DFT results

With GGA-PBEsol, we obtain for alpha-Ta2C (space group No. 164) a unit cell dimension a of 3.097 Å, a lattice constant c of 4.925 Å, a mass per unit volume of 15.18 g/cm^3 and an average nearest-neighbour interatomic distance of 2.180 Å. Experimentally, it has a = 3.103, c = 4.938 Å (experimental value quoted from Bowman) and a density of 15.1 g/cm³ (298 K).